When NiS2 (Pa-3) is measured, the ordered moment is 1.17 μB (for Ni, 4.2 K, neutron powder diffraction). With B3LYP, we obtain for pyrite-type nickel disulphide (Pa-3) a spin moment of Ni of 1.48 μB.
As measured, NiS (P63/mmc) has an ordered moment of 1.45 μB (powder, for Ni, 4.2 K, neutron diffraction). Calculations on millerite (nickel monosulfide) with r2SCAN yield a spin moment of Ni of 0.57 μB.
Measurements on NiSO4 (Cmcm) find an ordered moment of 2.1 μB (orthorhombic, for Ni, 4.2 K). With rVV10, we obtain for nickel sulphate (Cmcm) a spin moment of Ni of 1.58 μB.
In the lab, Ni2SiO4 (Pnma) shows an ordered moment of 2.03 μB (for Ni, 2 K, neutron powder diffraction). Calculations on nickel(II) orthosilicate spinel with PBE+D3 (remark: D3 may have made this false) yield a spin moment of Ni of 1.55 μB.
Measurements on Ni2MnGa (Fm-3m) find an ordered moment of 0.24 μB (L2_1, for Ni, extrapolated to 0 K, polarised neutron scattering) and an ordered moment of 3.05 μB (for Mn, 220 K, powder neutron diffraction). Calculations on Ni2MnGa (Fm-3m) with HSE06+D3 yield a spin moment of Ni of 1.00 μB and a spin moment of Mn of 4.00 μB.
With LDA, we obtain for columbite-type nickel(II) niobate a spin moment of Ni of 1.42 μB.
Experiment gives Ba2NiWO6 (Fm-3m) an ordered moment of 2.3 μB (perovskite, for Ni, neutron diffraction). Calculations on double perovskite barium nickel tungstate with rev-vdW-DF2 yield a spin moment of Ni of 1.55 μB.
With r²SCAN+rVV10, we obtain for 1T-nickel ditelluride a spin moment of Ni of 0.00 μB.